Simulation summary

HSE06@PBE predicts that the (001) C2 Mg1 surface (I4/mmm) (5.6 Å thick layer) has a computed smallest direct gap of 4.760 eV.
LDA predicts that the (110) zinc blende AlP surface (9.7 Å thick layer) has a computed smallest direct gap of 1.229 eV. When bulk AlP (F-43m) is measured, the smallest direct gap is 3.55 eV (300 K).
PBE gives the (010) surface of In2ScAlN4 (Cm) (5.2 Å film) a computed smallest direct gap of 0.746 eV.
HSE06@PBE predicts that a 2D slab of Br1 I1 Pb1 (R3m) (1-layer slab) has a computed smallest direct gap of 3.848 eV.
HSE06 gives a sheet of TlGaGe2Te2 (R3m) (1 layer) a computed smallest direct gap of 0.355 eV.
r2SCAN predicts that a (110) film of CsI (about 10 Å thick) has a computed smallest direct gap of 3.968 eV.
HSE06 gives the (001) H1 K1 surface (Fm3̄m) (5.6 Å thick layer) (remark: doubtful: the cell, or its vacuum, may be too small for this result) a computed smallest direct gap of 4.470 eV.
PBEsol gives the (010) Pb3 S2 Se1 surface (Immm) (6.0 Å thick layer) a computed smallest direct gap of 1.359 eV.
HSE06@PBE predicts that a 2D slab of S3 Se5 Sn4 (Cm) (2 ML) has a computed smallest direct gap of 1.559 eV.
HSE06@PBE predicts that the (100) monoclinic NaN₃ surface (14.8 Å thick layer) has a computed smallest direct gap of 5.428 eV.
HSE06@PBE predicts that wurtzite ZnSe has a computed smallest direct gap of 2.178 eV. When it is measured, the band gap is 2.8 eV (wurtzite).
r2SCAN gives the (11-20) surface of Li2NbBiO6 (R-3) (10.5 Å film) a computed smallest direct gap of 1.173 eV.
HSE06 predicts that Cd3 S2 Se1 (P3m1) has a computed smallest direct gap of 1.657 eV.
HSE06@PBE gives La1 Lu1 O3 (P3m1) a computed smallest direct gap of 6.073 eV. Measurements on La1 Lu1 O3 (perovskite, Pnma) find an optical gap of 5.6 eV.
HSE06@PBE predicts that a 2D slab of S1 Se2 Sn4 Te1 (Pm) (2 ML) has a computed smallest direct gap of 1.144 eV.
PBEsol predicts that MgCdZn3Se5 (Imm2) has a computed smallest direct gap of 1.159 eV.
HSE06@PBE gives the (001) Al1 Ga1 In1 N3 surface (P2₁) (4.9 Å thick layer) a computed smallest direct gap of 2.425 eV.
PBEsol gives the (110) Al1 As1 surface (10.0 Å thick layer) a computed smallest direct gap of 1.225 eV. As measured, bulk Al1 As1 (F-43m) has a smallest direct gap of 3.0 eV (298 K).
HSE06 predicts that the (112̄0) Al2 As3 B1 surface (P3m1) (3.8 Å thick layer) has a computed smallest direct gap of 2.325 eV.
HSE06@PBE gives the (110) 3C-SiC surface (hydrogen-terminated film, 15.4 Å thick) a computed smallest direct gap of 2.639 eV. When bulk SiC (3C, F-43m) is measured, the smallest direct gap is 6.0 eV (298 K).
rVV10 predicts that the (010) O2 Si1 surface (Cc) (13.1 Å thick layer) has a computed smallest direct gap of 1.540 eV. As measured, bulk O2 Si1 (P42/mnm) has an optical gap of 8.75 eV (single crystal, 290 K, optical absorption threshold).
PBE0@PBE gives Hf1 S1 Se1 (Cm) a computed smallest direct gap of 2.224 eV.
HSE06@PBE predicts that SnGeO4 (I41md) has a computed smallest direct gap of 2.454 eV.
HSE06 predicts that the (0001) β-Ge₃N₄ surface (P6₃/m) (6.2 Å thick layer) has a computed smallest direct gap of 2.349 eV.
PW91 gives the (11-20) surface of Ga2AlSb3 (P3m1) (4.4 Å film) a computed smallest direct gap of 1.406 eV.
HSE06@PBE gives Ge1 N2 O1 Si1 (P2₁) a computed smallest direct gap of 5.650 eV.
HSEsol gives Pb1 Se1 Sn1 Te1 (R3m) a computed smallest direct gap of 0.257 eV.
HSE06@PBE predicts that 2H-MoTe₂ (P6₃/mmc) has a computed smallest direct gap of 1.407 eV. Experiment gives it a smallest direct gap of 1.06 eV (spectroscopic ellipsometry).
HSE06@PBE predicts that a slab cut parallel to the (010) plane of Cd2 O4 Sn1 (ca. 10 Å thick, outermost cadmium exchanged for zinc) has a computed smallest direct gap of 2.456 eV.
HSE06@PBE predicts that a sheet of Ga2SeS (P-3m1) (4 layers) has a computed smallest direct gap of 2.251 eV.
PBEsol predicts that KF (Fm-3m) has a computed smallest direct gap of 5.873 eV. In the lab, KF (Fm-3m) shows a band gap of 10.8 eV.
HSE06@PBE gives a 2D slab of Ga1 In1 S2 (P3̄m1) (2 ML) a computed smallest direct gap of 2.321 eV.